Calculated properties

Formula, Symmetry, Case, experiment, Theory, Remark, Result
Hf₃NbC₂N₂, No. 8, -4.5% uniaxial strain along [001], -, PET-MAD-S 1.6 (machine-learned potential), -, E_strained − E_unstrained 26.86 meV atom⁻¹; σ_uniaxial (tensile > 0) -16.12 GPa
LaYRu₄Sb₄, No. 12, -0.75% uniaxial strain along [001], -, RPBE, -, average DOS within approximately ±0.2 eV of the Fermi level 0.470 states/eV per atom
CaF2-type CoSi₂, -, +1% biaxial strain in the (001) plane, -, GGA-PBEsol, without LO-TO splitting, highest-frequency Γ mode without LO–TO splitting 351 cm-1
InBiSe, P3m1, -, -, PET-OMAD-S (machine-learned potential), -, formation energy per atom -0.16 eV/atom
Al6Sb5As, Pm, -1.5% uniaxial strain along [100], -, GGA-PBEsol, -, harmonic mean of the directional hole effective masses 0.183 mₑ; E_strained − E_unstrained 1.560 meV atom⁻¹; σ_uniaxial (tensile > 0) -1.175 GPa
RuIrSi₄, No. 166, -, -, GGA-PBE, doubtful, mean nearest-neighbour distance 2.459 Å; lattice parameter along the a axis 4.019 Å; unit cell dimension c 19.87 Å
MgAg₂CrF₇, No. 74, -, -, PBE+U, -, formation energy per atom -2.63 eV/atom
FeGe₂, No. 69, at 5 GPa, "FeGe2 (I4/mcm) at ambient pressure: band gap 0 eV (metallic, no gap)", GGA-PBEsol, -, calculated bandgap 0.00 eV
Cs₄AlVP₄, No. 23, -, -, GGA-PBE, -, V/N 34.7 Å³/atom
PtNi₃Al₄, No. 146, -, -, r²SCAN+rVV10, doubtful, average DOS within approximately ±0.2 eV of the Fermi level 0.238 states/eV per atom
GeBiInTe₄, No. 119, at 6 GPa, -, GGA-PBE, -, lattice parameter along the a axis 5.945 Å; unit cell dimension c 11.55 Å; calculated density 7.378 g/cm3; mean nearest-neighbour distance 2.881 Å; shortest In–neighbor distance in the first coordination shell 2.960 Å; largest In–ligand distance in the first coordination shell 2.975 Å
TiSi₂O₆, No. 5, +1.5% biaxial strain in the (001) plane, -, rigid-ion Morse (force field), -, E_strained − E_unstrained 1.343 meV atom⁻¹; mean in-plane stress (negative in compression) 0.965 GPa
Pb5S4Te, I-4m2, -, -, GGA-PBEsol, -, conduction-band effective mass 0.65 mₑ
Pb₂SbVO₆, No. 38, +2% uniaxial strain along [010], -, HSE, -, maximum site-projected spin moment 1.630 Bohr magnetons
CdMnSe₂, No. 156, -, -, DFT-LDA, -, maximum site-projected spin moment 4.701 Bohr magnetons
CoBrCl, -, "ultrathin sheet, +0.5% biaxial strain in its plane", -, GGA-PBEsol, -, lowest optical-branch frequency at the BZ center (negative for an imaginary mode) -57.85 cm-1
TiSiO₄, No. 65, -, -, LDA+U, without LO-TO splitting, highest-frequency Γ mode without LO–TO splitting 871 cm-1
KAsO₂, No. 166, -, -, GGA-PBE, -, conduction-band effective mass 0.37 mₑ
CsRbFCl, No. 99, +1% uniaxial strain along [110], -, HSE06@PBE, -, calculated minimum direct band gap 6.266 eV
TiS, R-3m, -, TiS (P63/mmc): formation enthalpy -65 kcal/mol (298 K), GGA-PBE, doubtful: it includes the strain energy of another functional's geometry, formation energy per atom -1.35 eV/atom
RbCd2AsTe, I-4m2, on the lattice of RbCd2AsSe, -, GGA-PBE, -, mean nearest-neighbour distance 2.803 Å; mean bond length between the Te site and its 2 nearest neighbours 2.747 Å
B₃NPAs, No. 8, -, -, DFT-LDA, -, calculated bandgap 0.00 eV
CdHgSSe, No. 160, -, -, PET-MAD-S 1.6 (machine-learned potential), -, lowest optical-branch frequency at the BZ center (negative for an imaginary mode) 28.27 cm-1
C15 Au₂Pb, -, +1.2% biaxial strain in the (110) plane, -, r²SCAN, without LO-TO splitting, highest-frequency Γ mode without LO–TO splitting 170 cm-1
Ti₄IrNi₃Si₄, No. 6, -, -, MACE-MPA-0 (machine-learned potential), -, formation energy per atom -0.88 eV/atom
cubic CsGeBr₃, -, -, -, GGA-PBE, -, conduction-band effective mass 0.14 mₑ
W₃MoSe₁₂, No. 75, at 2 GPa, -, PBE+D3(BJ), doubtful: the gap is so narrow that the bands may be inverted, harmonic mean of the directional hole effective masses 0.651 mₑ
Cu₂V₃S₆Te, No. 189, -, -, rSCAN, -, average DOS within approximately ±0.4 eV of the Fermi level 0.469 states/eV per atom
InGaAl₂N₄, No. 115, -, -, GGA-PBE, -, lowest optical-branch frequency at the BZ center (negative for an imaginary mode) 116.9 cm-1; one-third of the trace of the high-frequency dielectric tensor 5.797; long-wavelength index of refraction (isotropic average) 2.408
CdTeMoO6, P-421m, -4.5% biaxial strain in the (001) plane, unstrained CdTeMoO6 (P-421m): volume 14.05 Å³/atom (diffraction), rev-vdW-DF2, -, V/N 13.4 Å³/atom
SnSiGe₂, No. 160, +1% biaxial strain in the (10-10) plane, -, GFN1-xTB (tight binding), -, E_strained − E_unstrained 1.862 meV atom⁻¹; mean in-plane stress (negative in compression) 1.124 GPa
ZrTiO₄, No. 123, -, "ZrTiO4 (orthorhombic, Pbcn): density 5.15 g/cm³ (theoretical density from unit cell)", GGA-PBEsol, -, lattice parameter along the a axis 3.488 Å; unit cell dimension c 4.939 Å; calculated density 5.614 g/cm3; mean nearest-neighbour distance 2.119 Å